Computed values

According to GW (G0W0@r²SCAN), C20H14N4 (space group P-1) (3 GPa) has a calculated electronic band gap of 3.40 eV. At the PBEsol level, MoTa11 (space group Immm) (remark: without LO-TO splitting) shows a highest phonon wavenumber at q = 0 (without LO–TO splitting) of 198 1/cm. According to PET-OMat-S (machine-learned potential), BiS3ScSe2Sn2 (space group Cm) ((001)-plane biaxial strain: +3.6%) has a volume of 29.0 Å3/atom. According to PET-OMat-S (machine-learned potential), SnAu (space group Pm-3m) has a volume of 22.5 Å3/atom. As measured, SnAu (P63/mmc) has a volume of 22.35 Å³/atom (diffraction). At the PBEsol level, GeLa2O7Ti (space group Cmc21) (remark: doubtful) shows a hole eff. mass (directional harmonic avg.) of 3.248 m0. At the rSCAN level, D03 trimanganese silicide shows an electronic density of states near the Fermi level (within about 0.2 eV) of 0.478 states/eV per atom, an average Fermi velocity of 2.797 10⁵ m/s, a spin polarisation of the electronic states near the Fermi level of -72.31 % and a maximum local spin moment of 1.723 μB. As measured, it has an ordered moment of 0.19 μB (DO3, for Mn, A,C site). At the r2SCAN level, yttrium hexaboride (space group Pm-3m) ((110)-plane biaxial strain: -2%) shows a D_calc of 3.822 g/cm^3, an average nearest-neighbor distance ⟨dNN⟩ of 1.802 Å, a shortest bond length from B to its first coordination sphere of 1.593 Å, a maximum distance from B to its first-shell neighbors of 1.744 Å and a lattice strain Δd/d0 of the (110) planes of 1.654 %. In the lab, unstrained YB6 (cubic, Pm-3m) shows a density of 3.72 g/cm³ (theoretical density). At the r2SCAN level, D0a NbNi3 (uniaxially strained by -1% along [100]) shows an electronic density of states near the Fermi level (within about 0.2 eV) of 0.619 states/eV per atom, an E_strain of 1.163 meV atom⁻¹ and a stress along the uniaxial loading direction (positive for tension) of -3.017 GPa. At the HSE06 level, Cl6MnSn (space group P312) (in the unit cell of MgSnCl6) shows a net spin moment of 0.62 μB per atom. At the PBEsol+SOC level, Li4MnO12P3V (space group P1) shows a maximum local spin moment of 4.480 μB and a maximum absolute m_orb over all atomic sites of 0.121 μB. According to SCAN, cubic lanthanum orthoferrite has a formation energy from the elements of -2.76 eV atom⁻¹. As measured, LaFeO3 (Pnma) has a formation enthalpy of -1351 kJ/mol (compiled experimental thermochemistry). According to LAK, WNb2Ge2Si4 (space group C2/m) (+3% uniaxial strain along [001], other dimensions held) has a calculated electronic band gap of 0.00 eV. At the PBEsol level, Br6CsKMo (space group F-43m) (in the unit cell of CsKUBr6) shows an electronic density of states near the Fermi level (within about 0.2 eV) of 0.706 states/eV per atom, a spin polarisation of the electronic states near the Fermi level of 100 % and a maximum local spin moment of 1.400 μB. At the HSE06 level, tetragonal calcium titanium oxide (uniaxially strained by -0.75% along [110]) shows a min. optical phonon freq. at Γ (imag. as negative) of -103.5 1/cm. At the r2SCAN level, Y2Pt2In (space group P4/mbm) (+1.5% biaxial strain in the (001) plane) (remark: doubtful) shows an electronic density of states near the Fermi level (within about 0.2 eV) of 0.461 states/eV per atom and an E_strain of 4.764 meV atom⁻¹. At the HSE06 level, HfMn2Ni9 (space group P4/mmm) (uniaxially strained by +0.75% along [100]) shows an electronic density of states near the Fermi level (within about 0.4 eV) of 0.236 states/eV per atom, a spin polarisation of the electronic states near the Fermi level of -21.05 % and a maximum local spin moment of 3.975 μB.